Calculated properties

tetragonal Hg₂SnSiAs₄ (space group I-42m) by PET-OMat-S (machine-learned potential) => incompressibility 53 GPa
tetragonal Zr₅Ni₄Al (space group P4/m) by EAM (force field) => incompressibility 118 GPa
orthorhombic Pt₅Zn₃ (space group Pbam), on the lattice of Pt5Al3 by PET-OMAD-S (machine-learned potential) => incompressibility 196 GPa
tetragonal V₅CuCo₄ (space group P4/mmm) by DFT (PBEsol) => incompressibility 230 GPa
monoclinic CsRbK₂Cl₄ (space group P2/m) by DFT (PBEsol) => incompressibility 17 GPa
hexagonal Co₆BGe₂ (space group P-62m) by PET-OMat-S (machine-learned potential) => incompressibility 189 GPa
SnO2 (space group I-42d) by MACE-MPA-0 (machine-learned potential) => incompressibility 22 GPa [experimental value: SnO2 (P42/mnm): bulk modulus 212.3 GPa (single crystal, 298 K, ultrasonic pulse superposition)]
rock-salt TiC (space group Fm-3m) by BLYP => incompressibility 229 GPa [experimental value: bulk modulus 242 GPa (NaCl structure, from elastic constants)]